rhombohedral CdO3Zr (space group R3c, No. 161) (-1.5% strain applied along the [1-100] axis) was studied in DFT-PBEsol, where its mean transverse normal strain equals 0.574 %.
Within DFT-PBE, orthorhombic KLaPt2Sb2 (space group Pmm2, No. 25) (-1.5% (001) biaxial strain) is found to have a volume of 26.6 Å³ per atom.
monoclinic Ge6S3Se2Te (space group P2/m, No. 10) was studied in DFT-PBEsol, where its theoretical density equals 5.372 g/cc, its average nearest-neighbor distance equals 2.734 angstrom, its lattice constant a equals 6.759 angstrom, its b lattice parameter equals 3.906 angstrom, its unit-cell edge length c equals 9.573 angstrom and its ∠(a, c) of the conventional cell equals 90.11 °.
Experiment gives Ga2H2Sr (P-3m1) a volume of 15.71 Å³/atom (diffraction). trigonal Ga2H2Sr (space group P-3m1, No. 164) was studied in PET-OMat-S (machine-learned potential), where its volume equals 15.8 Å³ per atom.
β-BW (space group Cmcm, No. 63) was studied in optB86b-vdW, where its electronic density of states near the Fermi level (within about 0.2 eV) equals 0.396 states/eV per atom and its mean Fermi speed equals 6.657 10⁵ m/s.
Experiment gives NaS (P-62m) a formation enthalpy of -397 kJ/mol for Na2S2, or -1.029 eV/atom (298 K). Within DFT-r2SCAN, α-NaS (space group P-62m) (remark: doubtful: it includes the strain energy of another functional's geometry) is found to have a ΔE_f of -1.02 eV atom⁻¹.
hexagonal K6Se4Zn (space group P63mc, No. 186) (0.5 GPa) was studied in DFT-r2SCAN, where its average electron effective mass equals 0.33 mₑ.
Within DFT (LDA), hexagonal Mn3Pt (space group P63/mmc, No. 194) (+1.5% strain applied along the [1-100] axis) (remark: doubtful) is found to have a D(E_F) of 0.490 states/eV per atom.
Within DFT-PBEsol, tetragonal CaO6PbZr2 (space group P4mm, No. 99) is found to have a ΔE_f of -2.91 eV atom⁻¹.
Within DFT-PBE, orthorhombic Au2O3 (space group Fdd2, No. 43) (2 GPa) is found to have a computed energy gap of 0.84 eV.
Within PBE+D3(BJ), hexagonal AlB7P8 (space group P-6m2, No. 187) is found to have a lattice constant a of 6.597 angstrom, a unit-cell edge length c of 6.816 angstrom, a theoretical density of 2.265 g/cc, an average nearest-neighbor distance of 1.884 angstrom, a shortest Al nearest-neighbour distance of 2.107 angstrom and a longest Al bond length in the first coordination shell of 2.107 angstrom.
SrC2N2O2 (space group C2/c) was studied in SevenNet-l3i5 (machine-learned potential), where its ΔE_f equals -1.18 eV atom⁻¹.
trigonal Pb3S2Se (space group P-3m1, No. 164) was studied in DFT-PBEsol, where its lattice constant a equals 4.219 angstrom, its unit-cell edge length c equals 20.68 angstrom, its theoretical density equals 7.964 g/cc, its average nearest-neighbor distance equals 2.977 angstrom, its shortest Pb nearest-neighbour distance equals 2.956 angstrom and its longest Pb bond length in the first coordination shell equals 3.037 angstrom.
rhombohedral LiSbTe2 (space group R-3m, No. 166) was studied in DFT-PBEsol, where its average electron effective mass equals 0.15 mₑ.
hexagonal B2Co13La3 (space group P6/mmm, No. 191) was studied in DFT-PBE, where its ΔE_f equals -0.14 eV atom⁻¹.
Within DFT-PBE, CoNiCu (space group P3m1) is found to have a net magnetization of 0.74 μB/atom.